First-principles data

Within DFT-PBEsol, Ga7AlAs7Bi in R3m is found to have a bulk modulus of 64 GPa.

Within hybrid DFT (HSE06), ScSeCl in F-43m, No. 216 is found to have a calculated band gap of 2.4 eV.

Within hybrid DFT (HSE06), rock-salt ZrN in Fm-3m (+2.25% shear strain between [001] and [110]) (remark: without LO-TO splitting) is found to have a highest zone-center phonon frequency of 510 cm⁻¹.

Within DFT (LDA), CaSrICl3 in R3m is found to have a mean electron effective mass of 0.37 electron masses.

SrY2O4 in Fd-3m, No. 227 was studied in BLYP, where its calculated band gap equals 4.0 eV. As measured, SrY2O4 (Pnma) has a band gap of 6.1 eV (vacuum-ultraviolet reflectance).

AgNaSn2Br6 in R3, No. 146 was studied in SevenNet-0 (machine-learned potential) (remark: without LO-TO splitting), where its highest zone-center phonon frequency equals 162 cm⁻¹.

Within DFT-PBEsol, La2S3 in Fddd is found to have a calculated smallest direct gap of 2.289 eV. As measured, La2S3 (γ, Th3P4-defect structure, I-43d) has an optical gap of 2.9 eV.

TiTaRuAl5 in P4/mmm, No. 123 was studied in DFT (r2SCAN), where its formation energy equals -0.3 eV per atom.

Mg4RhCu3 in P4/mmm was studied in hybrid DFT (HSE06) (remark: doubtful: it includes the strain energy of another functional's geometry), where its formation energy equals -0.2 eV per atom.

MgI2 in R-3m, No. 166 was studied in PBEsol+D3(BJ), where its calculated band gap equals 3.0 eV.

Hf2Sn3S10 in P-3m1, No. 164 (+1.8% shear strain between [11-20] and [0001]) was studied in MACE-MPA-0+D3(BJ) (machine-learned potential), where its energy relative to the unstrained cell equals 0.263 meV/atom and its shear stress equals 0.214 GPa.

Within DFT (r2SCAN), La2GaSn in Amm2, No. 38 (on the lattice of Sr2GaSn) is found to have an electron-phonon coupling constant λ of 0.529 and an electrons' mean free path at 300 K of 2.103 nm.

Within optB88-vdW, KGeO6I in P312, No. 149 (-1.2% uniaxial strain along [1-100]) is found to have a calculated band gap of 1.6 eV.

Within DFT-PBEsol, Ru3As2P10 in P1, No. 1 is found to have a volume of 16 Å³ per atom.

Within DFT (r2SCAN), NbCoGa2 in P4/mmm, No. 123 is found to have a volume of 14 Å³ per atom.

Within DFT (r2SCAN), Ge3TiO8 in P2/m, No. 10 is found to have a density of 5.657 g/cm³, a mean distance to the nearest neighbour of 1.896 Å, a lattice constant a of 4.468 Å, a lattice constant b of 2.891 Å, a lattice constant c of 8.948 Å and a β of the conventional cell of 90.13 °.